Computed values

According to CHGNet 0.3.0 (machine-learned potential), Mn2Sr2OTe2F2 (I4/mmm) (uniaxially strained by -1.5% along [110], zero transverse strain) (remark: without LO-TO splitting) has a highest Γ-point phonon frequency of 388 1/cm. According to PET-MAD-S 1.6 (machine-learned potential), PbZnAuCuSe4 (I-4) has a VRH shear modulus G of 14.94 GPa, an E_Hill of 40.93 GPa, an elastic tensor component C11 of 62.53 GPa, an elastic tensor component C12 of 48.65 GPa, an elastic tensor component C13 of 46.13 GPa and an elastic tensor component C33 of 62.86 GPa. According to PBEsol, Mg2SnGeAs4 (I-4) has a calculated Eg (direct) of 0.595 eV. According to PBEsol, ordered Hf0.5Zr0.5WSi2 (Pm) (remark: without LO-TO splitting) has a highest Γ-point phonon frequency of 410 1/cm. According to LDA, Li2Ta3 (I4/mmm) has a DOS within ~0.4 eV of EF of 0.724 states/eV per atom. According to PBEsol, RbClF2 (C2/m) has a formation energy of -1.74 eV atom⁻¹. At the MACE-MPA-0 (machine-learned potential) level, ZnRu2Ce2 (Immm) shows a volume of 20.1 Å^3/atom. According to Stillinger-Weber (force field), Zn3Cd4S5Te2 (R3m) (under biaxial strain of +1% in the (0001) plane, other dimensions fixed) has a frequency of the lowest Γ-point optical mode (negative values denote imaginary frequencies) of 28.64 1/cm. At the HSE06 level, Cu3AuInSn (P3m1) shows a calculated band gap Eg of 0.00 eV. At the PET-OMat-S (machine-learned potential) level, AlB2N3 (I-4m2) (+1% biaxial strain in the (001) plane, other dimensions held) shows an E_strained − E_unstrained of 3.115 meV per atom and a mean biaxial stress (tension positive) of 6.626 GPa. According to r²SCAN+D3(BJ), CdI2-type SnSe2 (under uniaxial strain of +0.75% in the [1-100] direction) has a frequency of the lowest Γ-point optical mode (negative values denote imaginary frequencies) of 122.4 1/cm, a Tr(κL)/3 at 300 K of 6.847 W/(m·K), a κL (⊥ c, 300 K) of 9.425 W/(m·K) and a direction-averaged lattice contribution to the thermal conductivity at 300 K with every element isotopically pure of 6.972 W/(m·K). As measured, unstrained SnSe2 (P-3m1) has a thermal conductivity of 6.9 W/(m K) (single crystal, in the basal plane, 300 K, laser flash). According to PBEsol, ordered Hf0.5Ti0.5Au (P4mm) (remark: without LO-TO splitting) has a highest Γ-point phonon frequency of 254 1/cm. According to MACE-MPA-0 (machine-learned potential), YIr (P63/mmc) has an elastic tensor component C44 of 40.88 GPa, an isotropic Poisson ratio (VRH) of 0.343, a longitudinal wave velocity of the polycrystalline aggregate of 4.003 km/s, a transverse sound velocity vt of the polycrystalline aggregate of 1.957 km/s and an elastic Debye temperature θD of 229.2 K. At the HSE06 level, TiMoGe4 (C2/m) shows a DOS within ~0.2 eV of EF of 0.272 states/eV per atom. At the HSE06 level, NiCo3Fe8 (C2/m) shows a calculated band gap Eg of 0.00 eV. At the PBEsol level, ordered PbS0.6Se0.4 (C2/m) shows an elastic Debye temperature θD of 219.9 K.